(10-10)-oriented Rb$_{2}$LiTiCl$_{6}$ surface [P-3m1], thickness t = 6.0 Å by HSE12s => electron affinity 2.36 eV
MgO (magnesia) [P6$_{3}$mc], (11-20)-oriented surface, thickness t = 4.9 Å by TM => electron affinity 2.69 eV; vs measured: MgO (Fm-3m): electron affinity 1 eV
(001)-oriented monoclinic cesium trichlorostannate surface, thickness t = 7.7 Å by DFT (r2SCAN) => electron affinity 2.67 eV; vs measured: CsSnCl3 (Pm-3m): electron affinity 3.47 eV (film, IPES aligned with DFT DOS)
InSnBr3 [R-3], (10-10) surface, 8.9 Å film by DFT (r2SCAN) => electron affinity 3.03 eV